## Ag2Au4Pd5 in P-1, triclinic, (100) slab, t_film = 9.5 Å
HSEsol results
work function: 5.10 eV

## AlRu5Ti4 in P4/mmm, tetragonal
HSE06 results
calculated band gap: 0.00 eV

## YTaO4 in I41md, (110) surface, 12.2 Å film
HSE06 results
ionization potential: 8.06 eV

## Al6Au2Pd in Immm, orthorhombic
LDA results
remark: doubtful: it includes the strain energy of another functional's geometry
formation energy: -0.55 eV per atom

## FeLiN in Pmn2_1, orthorhombic, (100) slab, t_film = 7.1 Å
PBEsol results
net magnetic moment: 0.21 μB per atom

## Al8Pd4Sr in C2/m, monoclinic, Pt substitutional on Pd, substituted fraction x = 1/8
r2SCAN results
lattice constant a: 10.41 Å
lattice constant b: 8.899 Å
lattice constant c: 5.413 Å
mean distance from the doped site to its 10 nearest neighbours: 2.687 Å
change in volume per atom: -0.077 %

## lead hafnate in C2/m, monoclinic, (110) slab, t_film = 7.5 Å
rev-vdW-DF2 results
electron affinity: 2.40 eV

## In3Ti5 in P6_3/mcm, hexagonal, Al substitutional on In, substituted fraction x = 1/12
HSE06 results
density of states within about 0.4 eV of the Fermi level: 0.765 states/eV per atom

## beryllium diphosphide in P2_1/c, monoclinic, (001) slab, t_film = 3.4 Å
PBEsol results
electron affinity: 4.59 eV

## Li2KAs in R-3m, rhombohedral, S substitutional on As, substituted fraction x = 1/16
r2SCAN+D3(BJ)-ATM results
remark: doubtful
net spin moment of the cell: 0.000 μB
largest spin moment on one atom: 0.000 μB

## iron(II) tantalate in C2/m, monoclinic
PBEsol results
calculated widest gap near the Fermi level: 0.890 eV
calculated gap between filled and empty levels: 0.000 eV

## In3Pt2 in P-3m1, trigonal, Mg substitutional on In (6-fold site), substituted fraction x = 1/18
rev-vdW-DF2 results
density of states within about 0.4 eV of the Fermi level: 0.250 states/eV per atom

## ZIS, Pb substitutional on In (4-fold site) in a sheet, substituted fraction x = 1/8
r2SCAN results
remark: doubtful
work function: 5.87 eV

## Ga3InAs4 in Pm-3m, cubic
r2SCAN results
formation energy: -0.03 eV per atom

## HfZn8 in I4/mmm, (110) surface, 11.7 Å film
HSE06 results
work function: 4.21 eV

## A15 PtV3 in Pm-3n, cubic, Hf substitutional on vanadium, 8.33% Hf doping
HSE06 results
density of states within about 0.4 eV of the Fermi level: 0.678 states/eV per atom

## Pd3Pt3Mo in P6_3/m, hexagonal, (0001) slab, t_film = 6.7 Å
vdW-DF3-opt2 results
calculated band gap: 0.00 eV

## ZnMn3C in Pm-3m, cubic
HSE12s results
density of states within about 0.4 eV of the Fermi level: 0.301 states/eV per atom
spin polarisation near the Fermi level: -44.06 %
largest spin moment on one atom: 3.970 μB
experimental value: ordered moment = 1.3 μB (powder, for Mn, 295 K, neutron diffraction)

## ZnMgSr2, (110) film, around 8 angstroms thick, outermost magnesium swapped out for gallium
LDA results
remark: doubtful
density of states within about 0.2 eV of the Fermi level: 0.933 states/eV per atom

## In3Ga3As4Sb2 in Pm, Se substituting for As (site 4 of 4), 1 in 8
LDA results
calculated gap between filled and empty levels: 0.000 eV

## InPt4Hf in P2_1/m, monoclinic, Ir substitutional on Pt (next to 3 Hf, 1 In and 8 Pt), substituted fraction x = 1/16
PBEsol results
density of states within about 0.4 eV of the Fermi level: 0.455 states/eV per atom

## Hg7Se2Te5 in Cm, neutral Hg vacancy (site 7 of 7), 42-atom cell
r2SCAN results
mean outward shift of the defect site's first shell of neighbours: -0.285 Å
largest shift of a host atom: 0.305 Å

## RhIrBaP2 in I-4m2, tetragonal, (100) slab, t_film = 7.8 Å
BLYP results
density of states within about 0.2 eV of the Fermi level: 0.310 states/eV per atom

## Mo2W4C3 in Cm, monoclinic, neutral W vacancy defect (site 1 of 3), 27-atom supercell
r2SCAN results
density of states within about 0.4 eV of the Fermi level: 0.480 states/eV per atom